Computed values

SnMgSe2 (P63mc, hexagonal) | r²SCAN+rVV10 | volume: 28.1 Å³/atom
FrYTe2 (P63/mmc, hexagonal) | r2SCAN | formation energy: -1.64 eV/atom
vanadium disulfide (R3m, rhombohedral), [1-100] axis strained uniaxially by -1.2% | PBEsol+DMFT | computed band gap: 0.00 eV
PbGe4SeTe4 (I4/mmm, tetragonal) | HISS | volume: 27.2 Å³/atom
NiCu2Al (P4/mmm, tetragonal) | HSE06 (remark: without LO-TO splitting) | highest zone-center phonon frequency: 297 cm-1
Sn2BiSbTe5 (R3m, rhombohedral) | LDA (remark: without LO-TO splitting) | highest zone-center phonon frequency: 161 cm-1
ZrAuAg2 (Pmm2) | PBEsol (remark: without LO-TO splitting) | highest zone-center phonon frequency: 170 cm-1
A7 antimony | MACE-MPA-0 (machine-learned potential) (remark: doubtful: it relaxed to a cell whose proportions differ from the given one's by over 8%) | volume: 32.4 Å³/atom; vs measured: volume 30.14 Å³/atom (diffraction)
ZrHf2S2Se4 (P-3m1) | r2SCAN | mean electron effective mass: 0.51 m_e
In3AlN4 (R3m, rhombohedral) | MACE-MPA-0 (machine-learned potential) | formation energy: -0.24 eV/atom
Sr4SbPBr2 (I-4m2, tetragonal), at 4 GPa | r2SCAN | volume: 30.7 Å³/atom
In3GaN4 (R3m, rhombohedral) | HLE17 | computed smallest direct gap: 0.286 eV
ScHfIr2 (Cmmm, orthorhombic) | PBEsol | lowest optical phonon at the zone centre (negative if imaginary): 45.35 cm⁻¹ | electron-phonon coupling constant λ: 0.345 | electrons' mean free path at 300 K: 13.26 nm
PtS2Cl2 (C2/m, monoclinic), [010] axis strained uniaxially by +2.4% | rev-vdW-DF2 | energy relative to the unstrained cell: 3.510 meV/atom | uniaxial stress, positive in tension: 2.350 GPa
CaHOI (P63mc, hexagonal), at 1.5 GPa | HSE06 | computed band gap: 4.49 eV
GaSiO3 (P-31m, trigonal), shear strain of +2.25% between the [0001] and [11-20] directions | r2SCAN | energy relative to the unstrained cell: 0.795 meV/atom | shear stress: 0.992 GPa
LaIrNi (Imma) | BLYP (remark: doubtful: it includes the strain energy of another functional's geometry) | formation energy: -0.56 eV/atom
GaAlSb2 (I-42d, tetragonal) | LDA | hole mass (harmonic mean over directions): 0.116 m_e | shear modulus (Hill average): 31.91 GPa | Young's modulus (Hill average): 80.76 GPa | energy relative to the P-4m2 structure: -3.85 meV/atom | Poisson's ratio (Hill average): 0.265
ZrPdSn (P63mc, hexagonal) | PBEsol (remark: doubtful) | phonon-limited resistivity at 300 K: 48.5 μΩ cm
K2SrSnTe4 (I-42m, tetragonal), [100] axis strained uniaxially by +0.75% | PBEsol | lowest optical phonon at the zone centre (negative if imaginary): 47.50 cm⁻¹
ZnIn2GeN4 (I-42m) | LDA (remark: doubtful: it includes the strain energy of another functional's geometry) | formation energy: -0.28 eV/atom
Be2SnSiP4 (I-4, tetragonal), (001) in-plane biaxial strain of +2% | PBEsol | lowest optical phonon at the zone centre (negative if imaginary): 129.7 cm⁻¹
HfIr2Cu (I4/mmm, tetragonal) | LDA | formation energy: -0.52 eV/atom
Ga2GeSe (I-42d), at 6 GPa | PBEsol | computed band gap: 0.84 eV
ScBr2Cl (P1) | r²SCAN+D3(BJ) | volume: 28.9 Å³/atom
Al4P3As (P-4m2, tetragonal), [100] axis strained uniaxially by -0.8% | OFR2 | energy relative to the unstrained cell: 0.565 meV/atom | uniaxial stress, positive in tension: -0.998 GPa
CuMo5 (Cmmm), on the lattice of TiMo5 | WC | density of states within about 0.2 eV of the Fermi level: 1.244 states/eV per atom
L10 VRh | HSE06 | formation energy: -0.47 eV/atom
Li2CdZnAs2 (R3m, rhombohedral) | M06-SX | computed smallest direct gap: 1.068 eV
GaAlAs2 (P21/m, monoclinic) | TPSSh | computed band gap: 0.82 eV
NaIn2GaF6 (Fm-3m) | DD-r²SCANH | computed band gap: 5.31 eV
InGaAl2P4 (Pmm2) | B3PW91 | computed smallest direct gap: 2.797 eV